* Pb5Si8C (space group R3m): SevenNet-0 (machine-learned potential) average volume per atom 23.0 Å³/atom
* Fe2Co5Ni5 (space group C2/m): PET-OMat-S (machine-learned potential) average volume per atom 11.0 Å³/atom
* Cs2ZnSi (space group Cmcm), -3% biaxial strain in the (001) plane: DFT (PBEsol) average volume per atom 34.8 Å³/atom
* β-BaCu2S2, +0.75% axial strain in the [110] direction: DFT (r2SCAN) average volume per atom 19.1 Å³/atom; vs experimental value: unstrained BaCu2S2 (Pnma): volume 19.67 Å³/atom (diffraction)
* Mg2SnSiN4 (space group I-42m), at 4.5 gigapascals: DFT (PBEsol) average volume per atom 11.8 Å³/atom
* C14H8Fe2N6O4S4 (space group P-1): HSE06+D3 average volume per atom 13.2 Å³/atom; vs experimental value: volume 12.81 Å³/atom (273 K, diffraction)
* CsTlSe (space group P4/nmm): SCAN average volume per atom 38.6 Å³/atom
* Ti2NiAl3 (space group Cmmm): EAM (force field) (remark: doubtful: it relaxed to a cell whose proportions differ from the given one's by over 8%) average volume per atom 16.1 Å³/atom
* cadmium tin diarsenide (space group Ama2): DFT (r2SCAN) average volume per atom 28.5 Å³/atom
* InGa2Al3P6 (space group P3m1): GFN1-xTB (tight binding) average volume per atom 22.4 Å³/atom
* B2 rhodium aluminide (space group Pm-3m), +1% (110) biaxial strain: TPSS average volume per atom 13.5 Å³/atom
* NiAs-type aluminium arsenide (space group P6_3/mmc), +1% (0001) biaxial strain: mBEEF average volume per atom 18.1 Å³/atom; vs experimental value: unstrained AlAs (F-43m): volume 22.67 Å³/atom (diffraction)
* Mn2Fe3Ga3 (space group Pmmm): DFT (r2SCAN) average volume per atom 13.0 Å³/atom
* PbRu2S6 (space group P-31m), at 6 gigapascals: DFT (r2SCAN) average volume per atom 17.8 Å³/atom
* InGaS3 (space group P61), at 4.5 GPa: hybrid DFT (HSE06) average volume per atom 21.6 Å³/atom
* Ba2PtCu (space group R3m), -0.75% (0001) biaxial strain: r²SCAN+SOC average volume per atom 36.4 Å³/atom